| formula | symmetry | theory | remark | result | measured |
|---|---|---|---|---|---|
| Ni4Nb2O9 | Pbcn | r2SCAN+U | - | largest atomic moment 1.67 μB; magnetisation 0.00 T; lead of parallel spins over the best other order -15 meV per magnetic atom | - |
| MnGe | P63/mmc | DFT (r2SCAN) | - | largest atomic moment 3.31 μB; magnetisation 1.10 T; size of the spin polarisation at Fermi level 25 %; lead of parallel spins over the best other order 46.6 meV per magnetic atom | MnGe (B20, P213): saturation moment per atom = 0.95 μB (in a saturating field, 5 K, approximate; field-induced technical saturation above about 13 T, helimagnet, magnetization curves); MnGe (P213): ordered moment = 1.81 μB (for Mn, in a model of a helix of constant moment, at 1.8 K, by neutron diffraction, on a powder) |
| RbFe3Mo2O11 | P321 | r2SCAN+U | - | largest atomic moment 3.85 μB; magnetisation 0.00 T; lead of parallel spins over the best other order -189 meV per magnetic atom | - |
| Ga1 Mo3 N5 | Pna2_1 | r2SCAN+rVV10 | - | largest atomic moment 0.78 μB; magnetisation 0.00 T; size of the spin polarisation at Fermi level 0.00 %; lead of parallel spins over the best other order -77 meV per magnetic atom | - |
| MnRu7Si8 | R3 | DFT (r2SCAN) | - | largest atomic moment 3.39 μB; magnetisation 0.00 T; size of the spin polarisation at Fermi level 0.00 %; lead of parallel spins over the best other order -29 meV per magnetic atom | - |
| Al1 Cu5 O4 | P1 | DFT (r2SCAN) | - | largest atomic moment 0.58 μB; magnetisation 0.00 T; size of the spin polarisation at Fermi level 0.00 %; lead of parallel spins over the best other order -35 meV per magnetic atom | - |
| Co2 Pt1 Sc1 | R-3m | DFT (r2SCAN) | the magnetic order is undecided | largest atomic moment 1.77 μB; magnetisation 0.00 T; size of the spin polarisation at Fermi level 0.00 %; lead of parallel spins over the best other order -2 meV per magnetic atom | - |
| Co1 O6 Ru1 Zr1 | P-31c | r2SCAN+U | - | largest atomic moment 1.52 μB; magnetisation 0.00 T; lead of parallel spins over the best other order -31 meV per magnetic atom | - |
| MnFeSc2O6 | R3m | r2SCAN+U | - | largest atomic moment 3.83 μB; magnetisation 0.00 T; lead of parallel spins over the best other order -115 meV per magnetic atom | - |
| Fe2CoGa | F-43m | DFT (r2SCAN) | - | largest atomic moment 2.79 μB; magnetisation 1.59 T; size of the spin polarisation at Fermi level 51 %; lead of parallel spins over the best other order 104.4 meV per magnetic atom | Fe2CoGa (L2_1, Fm-3m): saturation moment per atom = 1.27 μB |
| Co12 Ni1 | R-3 | DFT (r2SCAN) | - | largest atomic moment 1.96 μB; magnetisation 1.89 T; size of the spin polarisation at Fermi level 71 %; lead of parallel spins over the best other order 236 meV per magnetic atom | - |
| Ni2 O7 Sr4 | C2/m | r2SCAN+U | the magnetic order is undecided | largest atomic moment 1.09 μB; magnetisation 0.13 T; size of the spin polarisation at Fermi level 13 %; lead of parallel spins over the best other order 1 meV per magnetic atom | - |
| Al1 Cl4 O2 W1 | C2/m | r2SCAN+U+rVV10 | - | largest atomic moment 0.39 μB; magnetisation 0.00 T; lead of parallel spins over the best other order -2 meV per magnetic atom | - |
| Co3 Pd1 Rh2 | R32 | DFT (r2SCAN) | - | largest atomic moment 2.17 μB; magnetisation 1.21 T; size of the spin polarisation at Fermi level 51 %; lead of parallel spins over the best other order 138.7 meV per magnetic atom | - |
| Al1 As1 Mn2 O3 Sr1 | I4mm | DFT (r2SCAN) | - | largest atomic moment 3.84 μB; magnetisation 0.00 T; lead of parallel spins over the best other order -247.2 meV per magnetic atom | - |
| Al1 Fe1 O3 | Pna2_1 | r2SCAN+U | - | largest atomic moment 3.86 μB; magnetisation 0.00 T; lead of parallel spins over the best other order -174 meV per magnetic atom | saturation moment per atom = 0.08 μB (orthorhombic, powder, approximate, spontaneous magnetization per Fe) |
| Co2 Nb1 W1 | Fm-3m | DFT (r2SCAN) | - | largest atomic moment 1.76 μB; magnetisation 0.89 T; size of the spin polarisation at Fermi level 50 %; lead of parallel spins over the best other order 61 meV per magnetic atom | - |
| Fe1 N6 P3 | Fdd2 | r2SCAN+rVV10 | - | largest atomic moment 3.78 μB; magnetisation 0.00 T; lead of parallel spins over the best other order -23 meV per magnetic atom | - |
| MgNi3S4 | R-3m | DFT (r2SCAN) | - | largest atomic moment 1.34 μB; magnetisation 0.00 T | - |
| Co1 O7 Ta2 | P-1 | r2SCAN+U+rVV10 | - | largest atomic moment 1.03 μB; magnetisation 0.00 T; lead of parallel spins over the best other order -17 meV per magnetic atom | - |
| Mn3 P3 Sc1 | R3m | r2SCAN+rVV10 | - | largest atomic moment 4.07 μB; magnetisation 0.00 T; size of the spin polarisation at Fermi level 0.00 %; lead of parallel spins over the best other order -197.9 meV per magnetic atom | - |
| Ba3Cu2Ga | P3m1 | DFT (r2SCAN) | - | largest atomic moment 0.08 μB; magnetisation 0.00 T; size of the spin polarisation at Fermi level 1 %; lead of parallel spins over the best other order 26 meV per magnetic atom | - |
| Pd1 Se2 V1 | C2/m | DFT (r2SCAN) | - | largest atomic moment 1.91 μB; magnetisation 0.00 T; size of the spin polarisation at Fermi level 0.00 %; lead of parallel spins over the best other order -20 meV per magnetic atom | - |
| Cd1 Cr2 S3 Se1 | Imm2 | DFT (r2SCAN) | - | largest atomic moment 2.83 μB; magnetisation 0.50 T; lead of parallel spins over the best other order 8 meV per magnetic atom | - |